First-principles data

According to optB88-vdW, intermetallic MnNi (Amm2) (uniaxially strained by +3% along [010]) has a theoretical band gap of 0.00 eV. In the lab, unstrained MnNi (L1_0, P4/mmm) shows a band gap of 0 eV (a metal, no gap).
At the PBE0 level, the thallium copper oxide Tl3Cu5O4 (C2) shows a theoretical band gap of 2.00 eV.
At the GW (G0W0 from PBE) level, ordered Cd0.5Zn0.5F2 (Cmmm) shows a theoretical band gap of 6.02 eV.
At the TPSS level, intermetallic MnRhCd2 (Fm-3m) (under an applied pressure of 6 GPa) shows a theoretical band gap of 0.00 eV.
According to PBE0@PBE, BaSrCaMgSi2O8 (P3m1) (uniaxially strained by -3% along [0001]) has a theoretical band gap of 7.34 eV.
At the PBE level, NaBiGe2P4 (I-4) shows a theoretical band gap of 0.16 eV.
At the AM05 level, hcp Sr shows a theoretical band gap of 0.00 eV. Experiment gives Sr (phase not stated) a band gap of 0 eV (metallic, no gap).
According to GW (G0W0 from PBE), rutile (TiO2) has a theoretical band gap of 3.09 eV. In the lab, it shows a band gap of 3.1 eV (rutile, nominal reported gap).
According to GFN1-xTB (tight binding), InB7P8 (Pmm2) (under an applied pressure of 1.5 GPa) (remark: doubtful: it relaxed to a cell whose proportions differ from the given one's by over 8%) has a theoretical band gap of 0.00 eV.
At the GW (G0W0 from LDA) level, ordered Ge0.5Si0.5C (P-4m2) ((001) plane strained biaxially by -2.25%) shows a theoretical band gap of 2.17 eV.
According to GW (G0W0 from PBE), the zinc fluoride ZnF2 (Fm-3m) has a theoretical band gap of 5.82 eV. Experimentally, ZnF2 (P42/mnm) has a band gap of 7.0 eV.
According to optB88-vdW, B2 CsBr has a theoretical band gap of 4.40 eV. When it is measured, the band gap is 7.3 eV.
At the WC level, the rubidium lutetium selenide RbLuSe2 (R-3m) ([0001] axis strained by +3%, remaining dimensions unchanged) shows a theoretical band gap of 1.90 eV.
At the HSE06 level, the cadmium sulfide CdS (P6_3mc) (in the CdSe lattice) shows a theoretical band gap of 1.94 eV. When unstrained CdS (P63mc) is measured, the band gap is 2.42 eV (bulk).
At the HSE06@PBE level, ordered AlP0.875As0.125 (Cm) (in the Ga8P7As lattice) shows a theoretical band gap of 1.02 eV.
At the LDA level, an isolated sheet of SnAsSe3 (uniaxial strain εyy = +2.4%, y in-plane and ⊥ shortest lattice vector) shows a theoretical band gap of 0.59 eV.
At the GW (G0W0 from PBEsol) level, the gallium aluminum oxide GaAlO3 (R3c) shows a theoretical band gap of 6.53 eV. Measurements on GaAlO3 (alloy, R-3c) find a band gap of 6.45 eV (film, XPS energy-loss onset).
At the GW (G0W0 from PBE) level, the yttrium tantalum oxide YTaO4 (P-4m2) shows a theoretical band gap of 3.66 eV. Measurements on YTaO4 (P2/c) find an optical gap of 5.1 eV (at an unstated temperature, from absorption and luminescence, on a powder).
According to revPBE, Pb2Si3C4Ge (P3m1) ((0001) plane strained biaxially by +1.5%) has a theoretical band gap of 0.00 eV.
According to SCAN, K3RbSeTe4 (Ima2) has a theoretical band gap of 0.98 eV.
At the HSE06@PBE level, an isolated sheet of bismuth sulfide Bi2S3 (strained +2.4% along both in-plane axes) shows a theoretical band gap of 1.48 eV.
According to HSEsol, Pb2ZrTiO6 (P4mm) has a theoretical band gap of 3.41 eV.
According to optB88-vdW, an isolated sheet of CoCrS2Cl2 has a theoretical band gap of 0.00 eV.
At the rSCAN level, the lanthanum scandium tantalum oxide LaScTa2O8 (P2) (in the YScTa2O8 lattice) shows a theoretical band gap of 4.50 eV.